Computed values

## Mn (Im-3m, cubic)
DFT-PBEsol results
remark: not the ground state
average DOS within approximately ±0.2 eV of the Fermi level: 2.068 states/eV per atom
avg. Fermi velocity v_F: 2.669 10⁵ m/s
degree of spin polarisation around E_F: 46.29 %
max. atomic spin moment m_s: 0.752 μB
experimental value: Mn (I-43m): ordered moment = 1.7 μB (for Mn)

## LaNbO4 (P2/c, monoclinic)
HSE06@PBE results
theoretical direct gap E_g,dir: 5.691 eV
experimental value: LaNbO4 (monoclinic fergusonite, C2/c): band gap = 4.35 eV (powder, UV-vis diffuse reflectance)

## GeSi3 (Pm, monoclinic)
GW (G0W0@PBE) results
theoretical VBM–CBM gap: 0.98 eV

## Ag5CuGaSn (Pmm2, orthorhombic), 7.5 GPa
PET-OMat-S (machine-learned potential) results
average volume per atom: 16.4 Å³ per atom

## akimotoite (MgO3Si), +3% equibiaxial strain in (0001)
HSE06@PBE results
theoretical VBM–CBM gap: 7.23 eV
experimental value: unstrained MgO3Si (enstatite, Pbca): band gap = 8.8 eV (300 K, normal-incidence specular reflectance)

## Bi2MgSn (R3m, rhombohedral)
DFT-HSE06 results
theoretical VBM–CBM gap: 0.00 eV

## BaCdFeH6 (F-43m), on the lattice of BaSrFeH6
DFT-PBE results
theoretical VBM–CBM gap: 1.16 eV

## O8SiTiZr2 (Cmmm, orthorhombic)
rigid-ion Morse (force field) results
polycrystalline shear modulus in the Voigt-Reuss-Hill approximation: 122.9 GPa
VRH-averaged elastic modulus E: 319.5 GPa

## ClLi (P63mc, hexagonal)
MACE-MPA-0+D3(BJ) (machine-learned potential) results
incompressibility: 26 GPa
experimental value: ClLi (rock salt, Fm-3m): bulk modulus = 29.65 GPa (295 K, isothermal, ultrasonic pulse)

## Ga2SSe (P-6m2, hexagonal), ordered P-6m2 structure with 0% unlike-atom pairs
PBE+D3(BJ) results
crystallographic density D_x: 4.507 g/cm3
mean nearest-neighbour distance: 2.417 Å
a: 3.694 Å
lattice parameter c: 31.23 Å

## hcp Mg (P63/mmc)
PW91 results
average DOS within approximately ±0.2 eV of the Fermi level: 0.383 states/eV per atom
avg. Fermi velocity v_F: 9.953 10⁵ m/s

## LaO6RbSrTe (F-43m, cubic)
DFT (LDA) results
average volume per atom: 15.0 Å³ per atom